Simulation summary

vdW-DF2 gives Sn2NiAg5 [Pmm2, no. 25] an average volume per atom of 21.1 Å³ per atom.

r²SCAN gives Au7Pt [Fm-3m, no. 225] an average volume per atom of 17.2 Å³ per atom.

GGA-PBE gives NaNSe2 [Imm2, no. 44] an average volume per atom of 29.0 Å³ per atom.

PBE+D3(BJ) predicts that ReW3S2Se6 [Pm, no. 6] (+1% biaxial strain parallel to (001)) has an average volume per atom of 19.3 Å³ per atom.

PBE+U predicts that FeBa2F6 [Cmce, no. 64] has an average volume per atom of 16.0 Å³ per atom.

GFN1-xTB (tight binding) gives SnSi5C4Ge2 [P3m1, no. 156] (+1.5% biaxial strain parallel to (10-10)) an average volume per atom of 15.3 Å³ per atom.

PET-OMAD-S (machine-learned potential) gives NbTi7N8 [C2/m, no. 12] (uniaxial [100] strain of -1%) an average volume per atom of 9.4 Å³ per atom.

SevenNet-0 (machine-learned potential) gives RbKRe4As4 [C2/m] (+0.5% biaxial strain in the (010) plane) (remark: doubtful: it relaxed to a cell whose proportions differ from the given one's by over 8%) an average volume per atom of 23.9 Å³ per atom.

PBE+D3(BJ) gives SnHfSe4 [P-3m1, no. 164] an average volume per atom of 25.1 Å³ per atom.

GGA-PBE predicts that SiSn [Pm-3m] has an average volume per atom of 21.3 Å³ per atom.

GGA-PBEsol gives Mo3W2Ta [Pm, no. 6] (uniaxial [100] strain of +0.75%) an average volume per atom of 15.8 Å³ per atom.

In the lab, InP (F-43m) shows a volume of 25.03 Å³/atom (diffraction). GGA-PBEsol predicts that wurtzite InP [P63mc] has an average volume per atom of 25.4 Å³ per atom.

SevenNet-l3i5 (machine-learned potential) predicts that Al2Y3 [P4_2/mnm, no. 136] (uniaxial [001] strain of +1.2%) has an average volume per atom of 26.1 Å³ per atom.

LDA predicts that Nb2TiCN2 [P3m1, no. 156] has an average volume per atom of 10.3 Å³ per atom.

Experiment gives unstrained TiBaO3 (Amm2) a volume of 12.87 Å³/atom (diffraction). PET-OMAD-S (machine-learned potential) predicts that TiBaO3 [Amm2, no. 38] (-2% biaxial strain parallel to (100)) has an average volume per atom of 12.4 Å³ per atom.

PBE+D3(BJ) gives MoW3S8 [Imm2, no. 44] (+1.5% biaxial strain parallel to (010)) an average volume per atom of 17.8 Å³ per atom.

GFN1-xTB (tight binding) gives Sn3Si [P3m1] an average volume per atom of 30.7 Å³ per atom.

BLYP predicts that Au2LiRb [P4/mmm, no. 123] has an average volume per atom of 25.5 Å³ per atom.

GGA-PBEsol predicts that Ga2SrSe4 [Cccm, no. 66] (+1.2% biaxial strain parallel to (010)) has an average volume per atom of 26.6 Å³ per atom.

MACE-MPA-0 (machine-learned potential) gives In2Sc2YN5 [Cm, no. 8] (-3% biaxial strain parallel to (001)) an average volume per atom of 12.3 Å³ per atom.

MACE-MPA-0 (machine-learned potential) predicts that BiPtDy [F-43m, no. 216] (remark: not the ground state) has an average volume per atom of 25.3 Å³ per atom.

GGA-PBE predicts that SrBaF4 [P4/mmm, no. 123] has an average volume per atom of 18.6 Å³ per atom.

LDA gives Pt2VSe6 [C2/m, no. 12] an average volume per atom of 19.7 Å³ per atom.

WC gives CuPt-ordered Ga2PAs [R3m] an average volume per atom of 21.8 Å³ per atom.